Calculated properties

| formula | space group | system | observed | theory | remark | result |
|---|---|---|---|---|---|---|
| K2MgZn2Se4 | C2/m | - | - | r²SCAN | - | crystal density 4.027 g/cc; mean NN distance 2.670 Å; unit-cell edge length a 15.56 Å; unit cell dimension b 3.984 Å; length of lattice vector c 7.710 Å; β (conventional cell) 108.7 deg |
| Ca2VO4 | I4/mmm | - | - | r²SCAN | without LO-TO splitting | highest optical phonon frequency at Γ 661 cm^-1 |
| Zr2N2Se | No. 164 | - | - | r²SCAN | - | formation enthalpy -1.89 eV/atom |
| tetragonal NbYO4 | - | - | NbYO4 (C2/c): optical gap = 4.4 eV (luminescence excitation spectrum) | HSE | - | computed direct band gap 5.639 eV |
| D019 Mn3Ge | - | under biaxial strain of +0.8% in the (0001) plane | unstrained Mn3Ge (hexagonal, P63/mmc): ordered moment = 2 μB (for Mn, neutron diffraction) | r2SCAN+rVV10 | - | density of states within about 0.2 eV of the Fermi energy 0.737 states/eV per atom; spin polarisation in the vicinity of the Fermi level -33.76 %; maximum spin magnetic moment on a single atom 3.551 μ_B |
| Pd5Pt | No. 187 | - | - | GGA-PBEsol | - | density of states within about 0.2 eV of the Fermi energy 2.244 states/eV per atom; polycrystalline shear modulus in the Voigt-Reuss-Hill approximation 49.98 GPa; polycrystalline Young's modulus (Hill) 139.2 GPa; C11 308.8 GPa; C12 196.8 GPa; C13 155.3 GPa |
| PdSb2 | No. 58 | [010] axis strained uniaxially by -2.4% | unstrained PdSb2 (Pa-3): volume = 22.45 Å³/atom (diffraction) | HSE | - | mean atomic volume 23.2 Å^3/atom |
| Zn5CdSSe5 | No. 8 | shear strain of +2.4% between the [001] and [010] directions | - | GGA-PBEsol | without LO-TO splitting | highest optical phonon frequency at Γ 307 cm^-1 |
| FeLiF6 | No. 149 | - | - | MACE-MPA-0 (machine-learned potential) | - | lowest optical phonon frequency at Γ (imaginary shown as negative) 74.52 cm^-1 |
| double perovskite Sr2AlTaO6 | Fm-3m | - | - | vdW-DF2 | - | formation enthalpy -3.47 eV/atom |
| Zn2SeTe | P3m1 | at 0.5 GPa | - | PET-MAD-S 1.6 (machine-learned potential) | without LO-TO splitting | highest optical phonon frequency at Γ 237 cm^-1 |
| AuNiTe | No. 216 | - | - | vdW-DF3-opt1 | - | lowest optical phonon frequency at Γ (imaginary shown as negative) 99.56 cm^-1 |
| AlMnV | No. 107 | - | - | r²SCAN | without LO-TO splitting | highest optical phonon frequency at Γ 422 cm^-1 |
| ScSbO3 | C2/m | - | - | HSE | - | computed VBM–CBM gap 3.34 eV |
| Al3In2N5 | No. 160 | under an applied pressure of 10 GPa | - | GGA-PBEsol | without LO-TO splitting | highest optical phonon frequency at Γ 874 cm^-1 |
| Ca2SrHf2O7 | I4/mmm | - | - | AM05 | - | computed VBM–CBM gap 3.44 eV |
| BaZnO2 | Cmcm | +2% biaxial strain in the (010) plane, other dimensions held | - | GGA-PBEsol | - | computed VBM–CBM gap 2.13 eV |
| BiLa3As2 | No. 71 | - | - | PET-OMAD-S (machine-learned potential) | - | formation enthalpy -1.19 eV/atom |
| WV4Zr | No. 216 | - | - | r²SCAN | - | density of states within about 0.2 eV of the Fermi energy 1.477 states/eV per atom |
| PbZr3 | No. 63 | - | - | GGA-PBEsol | - | mean atomic volume 22.1 Å^3/atom |
| TlCaO6Cl | No. 149 | - | - | GAM | - | formation enthalpy -0.16 eV/atom |
| TaNbBi2 | Pmm2 | - | - | GGA-PBEsol | without LO-TO splitting | highest optical phonon frequency at Γ 215 cm^-1 |
| GaZnMgAgS4 | No. 82 | - | - | r²SCAN | - | direction-averaged optical dielectric constant 5.263; isotropically averaged refractive index n(λ → ∞) 2.294 |
| TaV2W2Mo | Amm2 | - | - | GGA-PBEsol | - | K_0 251 GPa |